Simulation summary

According to r²SCAN+U, the triclinic LaBi3Ni4O12 (010) surface (P1) (remark: may be polar) has a surface energy σ of 0.87 J m⁻².
According to r²SCAN+rVV10, the cubic Co2MnSn (331) surface (Fm-3m) has a surface energy σ of 2.29 J m⁻².
According to r2SCAN, monoclinic La3Si2O (C2/c) has a net magnetization of 0.00 μB/atom.
At the r2SCAN level, cubic HfO2 (Fm-3m) shows a net magnetization of 0.00 μB/atom.
At the r2SCAN level, the orthorhombic Sc7Al3 (100) surface (Immm) shows a work function φ of 3.64 eV.
At the r2SCAN level, hexagonal WCo3 (P-6m2) shows a bandwidth of hyperbolic dispersion of 0.00 eV, a CIE 1976 a,b chroma of 4, a L* of 86.2, a CIE a* of -1, a CIELAB b* of 4 and a lowest plasma energy E_p over electric-field directions of 1.87 eV.
At the HSE06 level, orthorhombic AsPO5 (P212121) shows a calculated electronic band gap of 4.50 eV.
At the r2SCAN level, orthorhombic Cu3Sn (Cmcm) shows a modulus of rigidity of 48 GPa and a modulus of elasticity in tension of 127 GPa. Experiment gives it a shear modulus of 46.7 GPa (by the pulse-echo method) and a Young's modulus of 123.2 GPa (by the pulse-echo method).
According to HSE06, molybdite (MoO3) has a calculated smallest valence-to-conduction band separation at the same k-point of 4.27 eV. Experimentally, MoO3 (orthorhombic alpha-MoO3, Pnma) has a smallest direct gap of 3.2 eV (nanostructure, diffuse reflectance spectroscopy).
At the r2SCAN level, hexagonal CaCd4O5 (P-6m2) shows a ΔH_f of -1.60 eV/atom.
At the Boltzmann equation in PET-MAD, on a structure that the potential relaxed and DFT didn't level, cubic CaF2 (Fm-3m) (temperature: 300) shows a mean LTC at room temperature (phonon Boltzmann equation, machine-learned force field) of 8.97 W/m·K, a phonon thermal conductivity in the direction of highest conductivity at room temperature from Boltzmann transport calculations with an ML potential of 8.97 W/m·K, a smallest principal value of the MLIP-based BTE lattice thermal conductivity tensor at room temperature of 8.97 W/m·K, a κ_L,max/κ_L,min at room temperature (MLIP, BTE) of 1.00, a directionally averaged lattice thermal conductivity κ_L of the isotopically pure crystal at room temperature from the phonon BTE with an ML potential of 9.01 W/m·K and a mean frequency-normalised phonon linewidth at room temperature from MLIP-based Boltzmann transport of 3.28 %. Measurements on it find a thermal conductivity of 10 W/(m K) (cubic).
According to Boltzmann equation in r²SCAN, with Al's mass set to 120, CdAlSbTe (Pmn21) (temperature: 300, mass of: Al, mass: 120.0) has a relative coherence contribution to the lattice thermal conductivity at room temperature (BTE, r2SCAN, one element's mass changed) of 1.23 %, a Γ_4ph/Γ_total of heat-carrying phonons at room temperature (r2SCAN, BTE, mass of one element changed) of 14.4 %, a mean free path above which phonons carry half of the heat at room temperature (Boltzmann transport equation, r²SCAN, altered mass for one element) of 188.3 nm, a lattice thermal conductivity along the a axis at room temperature from the Boltzmann transport equation in r2SCAN with the atomic mass of one element changed of 6.68 W/m·K, a κ_L along b at room temperature (r2SCAN, phonon BTE, modified mass for one element) of 4.60 W/m·K and a κ_ph ∥ c (300 K, phonon BTE, DFT-r2SCAN, modified mass for one element) of 6.01 W/m·K.